Simulation summary

CoAgSi2 [No. 31]; PBEsol; a-axis length 3.302 Å; unit cell dimension b 5.555 Å; cell length c 5.993 Å; crystallographic density Dx 6.736 g/cm^3; nearest-neighbor distance averaged over all atoms 2.328 Å; shortest Ag–neighbor distance in the first coordination shell 2.376 Å
ordered Ba0.5Sr0.5RuO3 [No. 123], ε_biax = -1% in the (100) plane; PBEsol; calculated electronic band gap 0.00 eV
PrOBr [No. 129]; PBE; average volume per atom 23.7 A^3/atom [lab value: volume = 20.59 Å³/atom (293 K, diffraction)]
ordered In0.125Ga0.625Al0.25Te [No. 156]; PBE+D3(BJ); formation enthalpy -0.29 eV/atom
ordered W0.25Mo0.75S0.5Se1.5 [No. 8], ε_biax = -4.5% in the (100) plane; HSE06+D3(BJ)-ATM; calculated electronic band gap 1.48 eV
LuSF [No. 166]; PBEsol; average volume per atom 18.0 A^3/atom [lab value: volume = 18.72 Å³/atom (diffraction)]
ordered Ba0.5Sr0.5HfO3 [No. 44], applied [100]–[010] shear of +3.38%; r2SCAN; strain energy per atom 4.568 meV per atom; shearing stress (τ) 3.195 GPa
MnTe [No. 194], ε_biax = +3% in the (11-20) plane, all other strains zero; PBE; magnetic moment per atom 0.00 μ_B/atom
L12 MnPt3 [Pm-3m]; r2SCAN; magnetic moment per atom 1.16 μ_B/atom [lab value: saturation moment per atom = 1.01 μB (Cu3Au type, 0 K, ordered state)]
BiSbSe2Te, sheet, -1% biaxial strain in its plane; PBE0@PBE; calculated Eg (direct) 2.178 eV
NbRuN2 [No. 174]; PBE; near-Fermi-level density of states (DOS, window half-width ≈ 0.4 eV) 0.636 states/eV per atom
InSbSeTe2, sheet; PW91; electron affinity 4.96 eV
CdMnS2 [No. 8]; WC; largest local magnetic moment (spin contribution) 4.169 Bohr magnetons
Y2Se2HI [No. 25]; PET-MAD-S 1.6 (machine-learned potential); modulus of rigidity (Hill average) 22.46 GPa; Young's modulus (Voigt–Reuss–Hill average) 54.30 GPa
CoRuGeSi [No. 31]; SevenNet-0 (machine-learned potential) (remark: without LO-TO splitting); highest optical phonon frequency at Γ 340 cm-1
Na2MoCl3Br3 [No. 160]; PBE; formation enthalpy -1.13 eV/atom